Within PBE, a neutral missing Te atom in B1 lead telluride (32-atom cell, Te-rich) is found to have a ΔEf of 2.0 eV.
Cd₂HgMgS₂Se₂ (space group Pm) was studied in PET-OMat-S (machine-learned potential), where its excess enthalpy over a mechanical mixture of P3m1 CdMgSSe and P3m1 CdHgSSe equals 1.749 meV atom⁻¹.
A neutral Se vacancy in Sn2SeTe (space group R-3m) (28-atom cell) was studied in PW91 (remark: doubtful), where its total magnetization of the cell equals 0.000 μ_B.
RhCoAl2 (space group P4/mmm) was studied in SevenNet-l3i5 (machine-learned potential), where its isotropic shear modulus μ (Hill approximation) equals 71.73 GPa, its isotropic Young's modulus in the Voigt–Reuss–Hill (VRH) scheme equals 191.7 GPa, its C11 equals 264.8 GPa, its C12 equals 161.6 GPa, its C13 equals 165.2 GPa and its C33 equals 244.8 GPa.
a Co₃Ir(0001) slab (space group P6₃/mmc) (8.2 Å film) was studied in PBE, where its surface energy equals 2.2 J/m2.
a B2 ruthenium aluminide(110) slab (12.5 Å film) was studied in PBE (remark: doubtful: it includes the strain energy of another functional's geometry), where its surface energy equals 2.2 J/m2.
The (100) surface of NbW3C4 (space group Imm2) (4.4 Å film) was studied in PET-OMat-S (machine-learned potential), where its surface energy equals 3.4 J/m2.
Within r2SCAN, GaH3 (space group Fd-3m) is found to have a ΔHf of 0.3 eV/atom.
Within LDA, N₂OSiTi (space group P2₁) is found to have a mean high-frequency relative permittivity of 4.819 and a n∞ (orientational average) of 2.195.
layered LiO₂Ti was studied in LDA, where its D(E) averaged from about 0.4 eV below to about 0.4 eV above EF equals 0.396 states/eV per atom.
Within LDA, a CdHgS₃Zn(112̄0) slab (space group P3m1) (6.1 Å film) is found to have a VBM depth below vacuum of 6.0 eV.
The (001) surface of PbCl2-type ThS2 (space group Pnma) (4.3 Å film) was studied in PBEsol, where its VBM depth below vacuum equals 6.8 eV.
Within PET-MAD-S 1.6 (machine-learned potential), N substituting for Si (next to 1 C) in Si7C (space group P-43m) (1 in 28) is found to have a ΔE_sub of -1.2 eV.
Within HSE06, GeO₆Si₂ (space group C222) (remark: doubtful: it includes the strain energy of another functional's geometry) is found to have an excess enthalpy over a mechanical mixture of P6222 SiO₂ and P6222 GeO₂ of 3.400 meV atom⁻¹.
H₄LaSc (space group R3̄m) was studied in PW91, where its D(E) averaged from about 0.2 eV below to about 0.2 eV above EF equals 0.327 states/eV per atom.
Within LDA (VWN), delta′-Al₃Li is found to have a D(E) averaged from about 0.2 eV below to about 0.2 eV above EF of 0.314 states/eV per atom and an avg. Fermi velocity vF of 11.98 10⁵ m/s.
An atomically thin sheet of arsenic trisulfide (As₂S₃) (space group P1̄) (1 layer) was studied in PBE+D3(BJ), where its VBM depth below vacuum equals 5.6 eV.
Within revPBE, a neutral C vacancy (next to 4 Hf and 2 Zr) in HfZrC2 (space group P4/mmm) (32-atom cell, from the pure elements) (remark: doubtful: it includes the strain energy of another functional's geometry) is found to have a ΔEf of 1.3 eV.
Within PBE, the (110) surface of RuIrNiCu (space group Pmm2) (6.5 Å film) is found to have a D(E) averaged from about 0.2 eV below to about 0.2 eV above EF of 1.246 states/eV per atom.
Within PBEsol, a neutral Sb-on-Ta antisite in Nb₃Sb₄Ta (space group Pmm2) (32-atom cell, from the pure elements) (remark: doubtful: it includes the strain energy of another functional's geometry) is found to have a ΔEf of 2.1 eV.
Experimentally, SiO2 (amorphous) has an electron affinity of 0.9 eV (300 K, approximate). Within r2SCAN, the (110) surface of orthorhombic tridymite (SiO2) (space group C2221) (13.2 Å film) is found to have an electron affinity χ of 4.7 eV.
A neutral missing Ga atom (site 2 of 5) in AlAs₆Ga₅ (space group P3m1) (36-atom cell) was studied in LDA (remark: doubtful: the moment doesn't fit the electron count, so bands are partly filled on this k-mesh), where its total magnetization of the cell equals 1.639 μ_B and its largest local spin magnetic moment μ_spin equals 0.279 μ_B.
Within PW91, a CoCu₃(111) slab (space group Pm3̄m) (8.2 Å film) (remark: doubtful: it includes the strain energy of another functional's geometry) is found to have a surface energy of 1.5 J/m2.
Cl at the S position in wurtzite zinc sulfide (1 in 18) was studied in MACE-MPA-0 (machine-learned potential), where its ΔE_sub equals 0.0 eV.
a NiRu₃(110) slab (space group Cmc2₁) (13.5 Å film) was studied in LDA (remark: doubtful: it includes the strain energy of another functional's geometry), where its surface energy equals 3.8 J/m2.
Within MACE-MPA-0 (machine-learned potential), NbS₄Sn (space group P2/m) (remark: doubtful: it includes the strain energy of another functional's geometry) is found to have a ΔHf of -0.6 eV/atom.
Within r2SCAN+rVV10, a Cl₆Rb₂Sb(111) slab (space group Fm3̄m) (11.7 Å film) is found to have a calculated bandgap of 0.0 eV.
The (101̄0) surface plane of hafnium monosilicide (HfSi) (space group P6₃/mmc) (13.0 Å film) was studied in PBE (remark: doubtful), where its D(E) averaged from about 0.2 eV below to about 0.2 eV above EF equals 0.266 states/eV per atom.
Br₇ClTaY (space group P1) was studied in PET-OMat-S+D3(BJ) (machine-learned potential), where its isotropic shear modulus μ (Hill approximation) equals 5.02 GPa, its isotropic Young's modulus in the Voigt–Reuss–Hill (VRH) scheme equals 13.11 GPa, its highest zone-center phonon frequency of the computed cell equals 293.2 cm^-1, its excess enthalpy over a mechanical mixture of P2 YTaCl₈ and P2 YTaBr₈ equals -0.055 meV atom⁻¹ and its ν (Hill average) equals 0.305.
Within PET-OMat-S (machine-learned potential), a neutral missing Te atom (site 2 of 5) in Se₇Te₅ (space group P1) (36-atom cell, Se-rich) (remark: doubtful: it relaxed to a cell whose proportions differ from the given one's by over 8%) is found to have a ΔEf of 0.6 eV.
Measurements on GaSe (P63/mmc) find a band gap of 2.0 eV. Within HSE06, β-gallium selenide (space group P6₃/mmc) is found to have a calculated maximum gap around the Fermi energy of 1.729 eV and a calculated E_gap (HOMO-LUMO) of 1.729 eV.
Within PBEsol, a neutral H interstitial in potassium perrhenate (KReO₄) (space group C2/c) (24-atom cell) is found to have a total magnetization of the cell of 1 μ_B.